formula; symmetry; functional; remark; result; experiment
alpha-ZrSi; Pnma; rVV10; -; "cell parameter a 7.052 Å; lattice parameter b 3.814 Å; length of lattice vector c 5.340 Å"; a = 6.968, b = 3.778, c = 5.291 Å (diffraction, on the paper's own axes)
perovskite RbMnF3; Pm-3m; HSE06+D3; -; computed energy band gap 5.48 eV; -
YAP (YAlO3); -; r2SCAN meta-GGA; -; bulk modulus B 211 GPa; bulk modulus = 204 GPa (room-temperature measured value quoted from Poirier)
Tl4CdI6; P4/mnc; B3LYP; it relaxed far from the starting structure; computed direct band gap 3.54 eV; band gap = 2.8 eV (direct)